Within r2SCAN meta-GGA, monoclinic SrAs3 (No. 12) is found to have a volume of 25.5 Å³ per atom.

tetragonal Pt8Zn (No. 139) was studied in r2SCAN meta-GGA, where its volume equals 15.1 Å³ per atom.

orthorhombic BeAl2O4 (No. 62) was studied in r2SCANh, where its volume equals 8.1 Å³ per atom. In the lab, it shows a volume of 8.12 Å³/atom (298 K, diffraction).

hexagonal TiP (No. 194) was studied in r2SCAN meta-GGA, where its volume equals 15.5 Å³ per atom.